Simulation summary

| Compound | Symmetry | System | Functional | Mean atomic volume [Å3/atom] | expt. |
|---|---|---|---|---|---|
| K2CoTiO4 | Pmm2 | at 12 GPa | PBEsol | 10.8 | - |
| Ag2Bi2Se3S | Imm2 | - | LDA | 22.7 | - |
| InAlAsSb | No. 160 | -1.5% uniaxial strain along [0001] | r2SCAN | 28.7 | - |
| AlAs | - | - | MS2 | 23.0 | volume = 22.67 Å³/atom (diffraction) |
| MoAl5 | No. 167 | - | PET-OMat-S (machine-learned potential) | 15.4 | volume = 15.47 Å³/atom (diffraction) |
| BaPbTiSnO6 | No. 129 | - | SevenNet-l3i5+D3(BJ) (machine-learned potential) | 13.4 | - |
| In3GaSe3S | No. 156 | -1.6% biaxial strain in the (0001) plane | PBE+D3(BJ) | 26.6 | - |
| In2GaAlAs4 | Pm | -1% biaxial strain in the (001) plane | SevenNet-0 (machine-learned potential) | 26.3 | - |